Within PBE, HfSnSi2O8 (I-4m2) is found to have a C13 of 138.2 GPa, a C33 of 436.0 GPa, a C44 of 92.14 GPa, a Hill-averaged Poisson ratio of 0.295, a polycrystalline longitudinal elastic wave velocity vl of 7.320 km/s and a transverse sound velocity vt of the polycrystalline aggregate of 3.947 km/s. CoNi3GeSi3 (Pm) was studied in r²SCAN+rVV10, where its density of states N(E) averaged over approximately EF ± 0.2 eV equals 0.274 states/eV per atom. Within PBE+D3(BJ), SnCl3 (P-31m) is found to have a V/N of 27.7 Å^3/atom. Within PBE, YInGa2O6 (Cm) (-2.4% uniaxial strain along [100]) (remark: doubtful) is found to have a reciprocal of the direction-averaged inverse hole effective mass of 2.721 m_e. the strontium ruthenium oxide SrRuO3 (Imma) was studied in PBE, where its V/N equals 12.5 Å^3/atom. Measurements on SrRuO3 (Pnma) find a volume of 12.08 Å³/atom (diffraction). Within PBEsol, argutite (GeO2) is found to have a calculated direct band gap of 1.437 eV. When GeO2 (P42/mnm) is measured, the band gap is 4.68 eV (rutile). Within PET-OMat-S (machine-learned potential), PbLi2Sn (Fm-3m) is found to have a V/N of 21.7 Å^3/atom. Within MACE-MPA-0 (machine-learned potential), HfSi3C2Ge2 (P3m1) (remark: without LO-TO splitting) is found to have a maximum zone-center phonon frequency (no LO-TO splitting) of 772 1/cm.